{"formula": "orthorhombic Bi4NiCoO8", "sg": "Pba2", "xc": "r2SCAN+U", "cell volume per atom [Å³ per atom]": 16.0}
{"formula": "trigonal NaCa3S2Br3", "sg": "P3m1", "xc": "r2SCAN+rVV10", "cell volume per atom [Å³ per atom]": 27.8}
{"formula": "Si2ON2", "sg": "Pbca", "xc": "GGA-PBE", "cell volume per atom [Å³ per atom]": 11.8, "lab value": "Si2ON2 (Cmc21): volume 11.81 Å³/atom (diffraction)"}
{"formula": "orthorhombic-I HfO2", "sg": "Pbca", "xc": "r²SCAN", "cell volume per atom [Å³ per atom]": 11.1, "lab value": "volume 11.04 Å³/atom (diffraction)"}
{"formula": "triclinic H8P2O9", "sg": "P1", "case": "no spin", "xc": "r2SCAN+rVV10", "cell volume per atom [Å³ per atom]": 10.2}
{"formula": "FeTaO4", "sg": "C2/m", "xc": "r²SCAN", "cell volume per atom [Å³ per atom]": 12.7}
{"formula": "tetragonal CuF2 (copper difluoride)", "sg": "I4_1/amd", "xc": "r2SCAN+D4", "cell volume per atom [Å³ per atom]": 12.3, "lab value": "CuF2 (P21/c): volume 11.45 Å³/atom (diffraction)"}
{"formula": "hexagonal W11Mo2C13", "sg": "P-6m2", "xc": "r²SCAN", "cell volume per atom [Å³ per atom]": 10.4}
{"formula": "tetragonal Fe2Co4GaSi", "sg": "P4/mmm", "xc": "r²SCAN", "cell volume per atom [Å³ per atom]": 11.2}
{"formula": "cubic MoP2O7", "sg": "Pa-3", "xc": "r2SCAN+U", "cell volume per atom [Å³ per atom]": 14.2, "lab value": "volume 12.53 Å³/atom (diffraction)"}
{"formula": "Rb2NaVO4", "sg": "P-421m", "xc": "r²SCAN", "cell volume per atom [Å³ per atom]": 19.2}
{"formula": "rhombohedral YPaO4", "sg": "R-3m", "xc": "r²SCAN", "cell volume per atom [Å³ per atom]": 13.0}
{"formula": "monoclinic Rb5AuBi2", "sg": "C2/m", "xc": "r2SCAN+rVV10", "cell volume per atom [Å³ per atom]": 44.9}
{"formula": "TmPt2Si2", "sg": "P4/nmm", "xc": "GGA-PBE", "cell volume per atom [Å³ per atom]": 17.2, "lab value": "TmPt2Si2 (I4/mmm): volume 16.73 Å³/atom (diffraction)"}
{"formula": "NaPrMn2Se4", "sg": "Imma", "xc": "r²SCAN", "cell volume per atom [Å³ per atom]": 23.5}
{"formula": "cubic Rb2PbMgCl6", "sg": "Fm-3m", "xc": "r2SCAN+rVV10", "cell volume per atom [Å³ per atom]": 29.5}
{"formula": "ScAsO3", "sg": "R-3", "xc": "r2SCAN+rVV10", "cell volume per atom [Å³ per atom]": 14.4}
{"formula": "La3Sn2Si", "sg": "Cmcm", "xc": "r²SCAN", "cell volume per atom [Å³ per atom]": 30.2}
{"formula": "MgMn6In4Ge2", "sg": "Amm2", "xc": "r²SCAN", "cell volume per atom [Å³ per atom]": 17.8}
{"formula": "orthorhombic Gd2Ni", "sg": "Pnma", "xc": "GGA-PBE", "cell volume per atom [Å³ per atom]": 24.1}
{"formula": "orthorhombic Co3RuP2", "sg": "Pmn2_1", "xc": "r2SCAN+rVV10", "cell volume per atom [Å³ per atom]": 11.1}
{"formula": "monoclinic K3P7S19", "sg": "P2_1", "xc": "r2SCAN+rVV10", "cell volume per atom [Å³ per atom]": 24.2}
{"formula": "hexagonal LaAuSn", "sg": "P-6m2", "xc": "r²SCAN", "cell volume per atom [Å³ per atom]": 26.7}
{"formula": "tetragonal SrMg2As2", "sg": "I4/mmm", "xc": "r²SCAN", "cell volume per atom [Å³ per atom]": 24.4}
{"formula": "BiRhTe", "sg": "Pmn21", "xc": "r²SCAN", "cell volume per atom [Å³ per atom]": 24.5}
{"formula": "rhombohedral Cs3Mo2I9", "sg": "R3m", "xc": "r2SCAN+rVV10", "cell volume per atom [Å³ per atom]": 40.6, "lab value": "Cs3Mo2I9 (P63/mmc): volume 40.18 Å³/atom (diffraction)"}
{"formula": "orthorhombic La3Sn4", "sg": "Cmcm", "xc": "GGA-PBE", "cell volume per atom [Å³ per atom]": 31.4}
{"formula": "Na3(HSO4)(SO4)·2H2O", "sg": "P1", "xc": "r²SCAN", "cell volume per atom [Å³ per atom]": 10.8}
{"formula": "triclinic Tl2GeS3", "sg": "P-1", "xc": "r²SCAN", "cell volume per atom [Å³ per atom]": 27.9}
{"formula": "orthorhombic Cs2PdBr3Cl", "sg": "Amm2", "xc": "r2SCAN+rVV10", "cell volume per atom [Å³ per atom]": 39.3}
{"formula": "cubic MnOs", "sg": "Pm-3m", "case": "no spin", "xc": "r²SCAN", "cell volume per atom [Å³ per atom]": 12.5}
{"formula": "La3Lu5O12", "sg": "Pm", "xc": "r²SCAN", "cell volume per atom [Å³ per atom]": 14.2}